DFT results

crystal & space group & case & functional & remark & result & measured \\
\hline
WTa2S6 & No. 8 & -1% (001) biaxial strain & PBE+D3(BJ) & - & volume 17.8 A^3/atom & - \\
cuprite (Cu2O) & - & +2.4% (001) biaxial strain & MACE-MPA-0 (machine-learned potential) & without LO-TO splitting & highest phonon wavenumber at q = 0 (without LO–TO splitting) 590 1/cm & unstrained Cu2O (cuprite, Pn-3m): highest zone-centre phonon 605 cm⁻¹ (single crystal, infrared reflectance with Kramers-Kronig transformation) \\
Ti2VCN2 & C2/m & C2/m order & r2SCAN meta-GGA & doubtful: it includes the strain energy of another functional's geometry & formation energy per atom -1.45 eV atom⁻¹ & - \\
PdPtS2 & P-3m1 & - & MACE-MPA-0 (machine-learned potential) & - & min. optical phonon freq. at Γ (imag. as negative) -54.64 1/cm & - \\
Co2Pb3Ge4O14 & No. 1 & - & PBE+U & - & volume 14.1 A^3/atom & - \\
Al2Ir & No. 123 & - & DFT-LDA & - & DOS within ~0.2 eV of EF 0.317 states/eV per atom; mean Fermi velocity ⟨vF⟩ 8.615 10⁵ m/s & - \\
Ag2TiMoO6 & P4/mmm & - & PBEsol+U & doubtful & DOS within ~0.2 eV of EF 0.143 states/eV per atom & - \\
wurtzite SiC & - & initially wurtzite & PET-MAD-S 1.6 (machine-learned potential) & doubtful: it includes the strain energy of another functional's geometry & formation energy per atom -0.33 eV atom⁻¹ & SiC (phase not stated): formation enthalpy -65.3 kJ/mol (298 K, marked uncertain) \\
Zr2SrBaO6 & No. 123 & - & optB88-vdW & - & calculated lowest direct bandgap 3.556 eV & - \\
ordered AlAs0.5Sb0.5 & No. 156 & - & DFT-LDA & - & volume 25.3 A^3/atom & - \\
Pb6SnTe7 & R-3 & - & DFT (PBE) & - & bulk modulus 39 GPa & - \\
ordered InTe0.5Se0.5 & - & freestanding sheet, ΔL/L0 = +2% along the in-plane direction orthogonal to a shortest lattice vector, other dimensions clamped & HSE06 hybrid DFT & doubtful & EA 3.97 eV & - \\